Ni3Zn4 (#12) / MACE-MPA-0 (machine-learned potential) / volume per atom: 15 Å³/atom
MoPt2 (#71), +1.2% (001) biaxial strain / DFT-PBE / volume per atom: 16 Å³/atom [measured: unstrained MoPt2 (Immm): volume 15.06 Å³/atom (diffraction)]